DFT results

At the LDA (VWN) level, MnSi (P213) (on the lattice of RhSi) shows a magnetic moment per atom of 0.62 μ_B/atom. When unstrained MnSi (cubic B20, P213) is measured, the saturation moment per atom is 0.2 μB (single crystal, SQUID magnetometry). According to PBEsol, TiCrC2 (R-3m) has a cell length a of 2.930 Å, a c-axis lattice parameter of 14.43 Å, a density ρ of 5.753 g/cm³, a ⟨d_NN⟩ of 2.057 Å, a shortest Ti–neighbor distance in the first coordination shell of 2.113 Å and a maximum first-shell Ti–neighbour separation r_max of 2.113 Å. According to MACE-MPA-0 (machine-learned potential), Ru4SnSi3 (R3) has a C44 of 87.28 GPa, a Poisson's ratio (Hill) of 0.263, a longitudinal sound speed in the polycrystalline material of 5.720 km/s, a polycrystalline transverse sound velocity of 3.245 km/s and a θ_D^el of 441.4 K. At the PBEsol level, SnW3O8 (R-3, #148) shows a DOS within ~0.4 eV of E_F of 0.463 states/eV per atom. At the PBE level, Ge2Bi2Te5 (Cm) shows an avg. NN distance at the Bi site (6 neighbors) of 3.161 Å. At the PBEsol level, In2GeSiO7 (Cm, #8) shows a lowest optical-branch frequency at the BZ center (negative for an imaginary mode) of 104.1 1/cm. According to GFN1-xTB (tight binding), 15R-SiC (+1.2% (0001) biaxial strain) has a hole effective mass m_h* harmonically averaged over directions of 0.878 m0, an elastic strain energy of 4.886 meV atom⁻¹ and an average of the two in-plane principal stresses (tension taken as positive) of 5.665 GPa. Experiment gives unstrained SiC (4H, P63mc) a hole mass of 1 m_e (density-of-states). At the PBEsol level, CsInMoS4 (F-43m) shows a hole effective mass m_h* harmonically averaged over directions of 0.834 m0. At the PBE level, KRbCo2F6 (Fm-3m) shows a volume of 14.1 Å³/atom. At the PET-OMat-S (machine-learned potential) level, PdNi3Si4 (Pm, #6) shows a modulus of rigidity (Hill average) of 60.70 GPa and a Hill-averaged Young's modulus of 161.4 GPa. According to HSE06, LiNbO3 (P4mm, #99) has a theoretical minimum direct energy gap of 4.128 eV. In experiments on LiNbO3 (R3c), the smallest direct gap is 4.12 eV (optical absorption). According to EAM (force field), Pd2CuAg (C2/m, #12) has a compression modulus of 158 GPa. According to PBE, Hf8O13 (R-3, #148) (+0.8% (10-10) biaxial strain) has an elastic strain energy of 1.137 meV atom⁻¹ and an average of the two in-plane principal stresses (tension taken as positive) of 1.776 GPa. At the PBEsol level, ordered Ge0.375Si0.625 (Pmm2, #25) (+3% (001) biaxial strain) shows an elastic strain energy of 17.05 meV atom⁻¹ and an average of the two in-plane principal stresses (tension taken as positive) of 4.086 GPa. At the LDA level, NbVO4 (Cmmm, #65) (remark: doubtful: it includes the strain energy of another functional's geometry) shows an E_f of -3.00 eV atom⁻¹. According to PBEsol, a two-dimensional (2D) nanosheet of PdTaNbS6 (in-plane strain: +1%, biaxial) has an electron work function of 5.60 eV. At the HSE06@PBE level, zinc-blende HfC (pressurized to 8 GPa) shows a theoretical E_g of 0.76 eV. According to r2SCAN, Fe6CoPd (Amm2) has a DOS within ~0.2 eV of E_F of 0.415 states/eV per atom, a DOS spin polarization near E_F of -38.61 % and a maximum local spin moment of 2.968 μ_B. According to PBEsol, gamma'-MoC (P63/mmc) has a density ρ of 8.750 g/cm³, a ⟨d_NN⟩ of 2.181 Å, a cell length a of 2.892 Å, a c-axis lattice parameter of 11.31 Å and an avg. NN distance at the C site (6 neighbors) of 2.188 Å. Experimentally, it has a = 2.932, c = 10.97 Å (γ′, hexagonal, x-ray diffraction). Experimentally, MoC (phase not stated) has a density of 9.2 g/cm³. According to rev-vdW-DF2, PdAl2 (Fm-3m, #225) has a lowest optical-branch frequency at the BZ center (negative for an imaginary mode) of 236.7 1/cm. At the PW91 level, RuSi2 (Fm-3m, #225) shows a volume of 15.4 Å³/atom. At the MACE-MPA-0 (machine-learned potential) level, ordered TiNiGe0.25Si0.75 (Pm, #6) (remark: without LO-TO splitting) shows a highest-frequency Γ mode without LO–TO splitting of 375 1/cm. According to PBE, PtCu2Al2 (R3m, #160) has a cell length a of 2.822 Å, a c-axis lattice parameter of 30.86 Å, a density ρ of 8.805 g/cm³ and a ⟨d_NN⟩ of 2.587 Å. According to r2SCAN, KTaS3 (R3m) has a cell length a of 6.872 Å, a c-axis lattice parameter of 8.599 Å, a density ρ of 4.480 g/cm³, a ⟨d_NN⟩ of 2.503 Å, a shortest S–neighbor distance in the first coordination shell of 2.277 Å and a maximum first-shell S–neighbour separation r_max of 2.669 Å.